First-principles data

AgGaSe2 (P-4m2) | MACE-MPA-0 (machine-learned potential) | volume per atom 25.8 Å^3/atom; vs observed: AgGaSe2 (I-42d): volume 24.42 Å³/atom (diffraction)
titanium germanide (Ti₃Ge) (Pm3̄n, #223) | SevenNet-l3i5 (machine-learned potential) (remark: without LO-TO splitting) | ω_max(Γ) 278 cm^-1
Ag2VPO6 (C2/m), at 2 GPa | DFT-r2SCAN (remark: without LO-TO splitting) | ω_max(Γ) 1075 cm^-1
La₄Pd₂Zn₂BC (I4/mmm, #139) | DFT-HSE06 | formation energy per atom -0.34 eV atom⁻¹
strontium carbonate (R3m, #160) | PBE0-1/3 (remark: without LO-TO splitting) | ω_max(Γ) 1515 cm^-1; vs observed: SrCO3 (Pnma): highest zone-centre phonon 1546 cm⁻¹ (298 K, Raman spectroscopy)
CsGaAsH (P3m1, #156), lattice parameters set to CsGaPH values | DFT-HSE06 | theoretical smallest direct gap 2.083 eV
Mg-Mo-Rh compound MgMo₂Rh₃ (P4/mmm, #123) | SevenNet-l3i5 (machine-learned potential) | volume per atom 15.2 Å^3/atom
Ti4ZrC4 (I4/m) | DFT-PBEsol | lowest q = 0 optical phonon frequency ν_opt (minus sign if imaginary) 184.1 cm^-1
hafnium(IV) nitride (Fd3̄m, #227) | DFT-PBEsol (remark: without LO-TO splitting) | ω_max(Γ) 814 cm^-1
TiNb2Sn (P42/mmc) | r2SCAN+D3(BJ)-ATM+SOC | formation energy per atom -0.26 eV atom⁻¹
tin dioxide (Pbca, #61) | DFT-PBEsol | formation energy per atom -1.63 eV atom⁻¹; vs observed: SnO2 (tetragonal, P42/mnm): formation enthalpy -581 kJ/mol (293 K)
scandium yttrium aluminum nitride (Sc₃YAl₂N₆) (P3̄m1, #164) | vdW-DF2 | formation energy per atom -1.62 eV atom⁻¹